DFT results

According to SevenNet-0 (machine-learned potential), Ba2CoCuO6 (P-3m1) (remark: doubtful: the cell and its end members may not have kept one structure) has an alloy formation enthalpy from the P63/mmc parent compounds BaCoO$_3$ and BaCuO$_3$ of -8.489 meV/atom.
According to PBE, CdZnGeO$_4$ (Pmma) has an electron effective mass m* of 0.16 mₑ.
According to PBEsol, a (11$\bar{2}$0) slab of wurtzite GaAs (d$_{slab}$ = 12.0 Å) has a mean nearest-neighbour (NN) spacing of 2.443 Å, an extent of the slab's atomic coordinates along the surface normal of 10.46 Å and a minimum interatomic distance of 2.416 Å.
At the RPBE level, Al substituting for Sn (next to 1 C) in Sn2CGe (Cm) (1 in 18) (remark: doubtful: it includes the strain energy of another functional's geometry) shows a substitution energy E$_{sub}$ of -0.82 eV.
According to PET-OMat-S (machine-learned potential), In$_4$AlP$_3$As$_2$ (R3m) (remark: without LO-TO splitting) has an ω$_{max}$(Γ) of 359 cm⁻¹.
At the PBE level, a (100) slab of AgCoGaO$_3$ (silver cobalt gallium oxide) (Pmn2$_1$) (d$_{slab}$ = 6.0 Å) shows a specific surface energy of 0.45 J/m^2.
According to LDA, a (100) slab of Pt$_2$GeSi (Pmn2$_1$) (d$_{slab}$ = 3.6 Å) has an E$_{vac}$ − E$_F$ of 5.05 eV.
At the WC level, a (001) slab of FeSi-type CoSi (d$_{slab}$ = 11.0 Å) (remark: doubtful: it includes the strain energy of another functional's geometry) shows a specific surface energy of 2.35 J/m^2.
According to PBE, a (010) slab of Nb$_2$AsP (Imm2) (d$_{slab}$ = 6.8 Å) (remark: doubtful: it includes the strain energy of another functional's geometry) has a specific surface energy of 2.35 J/m^2.
According to r2SCAN+rVV10, a neutral vacancy on the O sublattice (VO) (site 2 of 2) in Ti$_3$O (titanium oxide) (P$\bar{3}$1c) (supercell of 48 atoms, under titanium-rich conditions) has a formation enthalpy of -0.10 eV.
According to PW91, a (11$\bar{2}$0) slab of YSeH (P$\bar{6}$m2) (d$_{slab}$ = 3.8 Å) has a calculated electronic band gap of 0.97 eV.
At the r2SCAN level, Al$_6$As$_2$PSb$_3$ (P31m) shows an electron effective mass m* of 0.15 mₑ.
According to MACE-MPA-0 (machine-learned potential), Mn$_3$CuAu$_2$Sn$_2$ intermetallic (Amm2) has a Debye characteristic temperature from elastic data of 201.5 K.
At the PET-OMat-S (machine-learned potential) level, a neutral S vacancy (next to 3 Al and 1 In) in CuInAl4S8 (R3m) (28-atom cell, from the pure elements) shows a formation enthalpy of 2.77 eV.
At the PBEsol level, neutral antisite Zn on the Mg sublattice (ZnMg) in MgZnO$_2$ (magnesium zinc oxide) (P3m1) (supercell of 36 atoms) shows an average outward movement of the atoms coordinating the defect site of 0.010 Å and a maximum host-atom displacement of 0.024 Å.
According to PBE, a (100) slab of Hg$_5$Se$_2$Te$_3$ (Imm2) (d$_{slab}$ = 4.6 Å) has an electron affinity χ of 4.01 eV.
According to PBE+D4, a (11$\bar{2}$0) slab of Li$_4$SSe (R$\bar{3}$m) (d$_{slab}$ = 10.4 Å) has an ionisation energy of 5.33 eV.
According to AM05, Nb3Au (Pm-3n) has a density of states within about 0.4 eV of the Fermi energy of 1.178 states/eV per atom.
According to PBE, a (010) slab of CoNiCu intermetallic (Imm2) (d$_{slab}$ = 5.4 Å) has a spin polarization near E$_F$ of -74.27 % and a largest atomic spin magnetic moment of 1.947 μB.
At the PBE level, P substituting for N in w-BN (P63mc) (1 in 18) shows a substitution energy E$_{sub}$ of 6.32 eV.
According to PBEsol, a Sb atom occupying a Ge lattice site (SbGe) (site 4 of 5) in Ge$_5$Si$_9$ (R3m) (1/15 substitution) has an a-axis length of 3.909 Å, a c-axis lattice parameter of 66.96 Å, a mean dopant-site bond length (CN = 4) of 2.592 Å and an atomic volume change ΔΩ/Ω$_0$ of 0.926 %.
According to PBEsol, NiPtAs$_4$ (nickel platinum arsenide) (P2$_1$/c) has an atomic volume of 16.7 Å³ per atom.
At the r2SCAN level, the (0001) surface of magnesium copper oxide (MgCuO3) (R-3, rhombohedral) (slab thickness = 13.7 Å) shows a magnetic moment of 0.20 μB/atom.
At the PBE level, SnGeSiN$_4$ (Cm) shows an a-axis length of 10.29 Å, a unit cell dimension b of 5.994 Å and a c-axis lattice parameter of 5.959 Å.
At the PBE level, Si$_3$GeC$_2$O$_2$S$_2$ (P1) shows an atomic volume of 16.7 Å³ per atom.
At the PBE level, Fe$_2$CoCu intermetallic (Pmmm) shows a K$_0$ of 161 GPa.
At the MACE-MPA-0 (machine-learned potential) level, PtPdSi2 (Pmc21) shows a min. optical phonon freq. at Γ (imag. as negative) of 45.61 cm⁻¹.
According to PBE, a (001) slab of C54 TiGe$_2$ (Fddd) (d$_{slab}$ = 11.0 Å) has a mean nearest-neighbour (NN) spacing of 2.640 Å, an extent of the slab's atomic coordinates along the surface normal of 9.092 Å and a minimum interatomic distance of 2.581 Å.
At the PET-OMAD-S (machine-learned potential) level, Sb$_4$Sn$_7$Ge (P2) shows a formation energy per atom of 0.03 eV/atom.
At the PBE+D3(BJ) level, ZrTiS$_4$ (zirconium titanium sulfide) (P$\bar{3}$m1) (ε$_{biaxial}$ = +1%, strain plane (0001)) shows an a-axis length of 3.543 Å and a c-axis lattice parameter of 11.15 Å.
At the LDA level, neutral antisite S on the Se sublattice (SSe) in W$_2$S$_3$Se (P3m1) (relative to the pure elements, supercell of 24 atoms) (remark: doubtful: it includes the strain energy of another functional's geometry) shows a formation enthalpy of -0.89 eV.
According to r2SCAN, a (110) slab of Lu$_2$Si$_2$O$_7$ (C2/m) (d$_{slab}$ = 15.8 Å) has a calculated minimum direct band gap of 4.839 eV. In the lab, bulk Lu2Si2O7 (C2/m) shows an optical gap of 7.15 eV (10 K, exciton peak in synchrotron VUV luminescence excitation).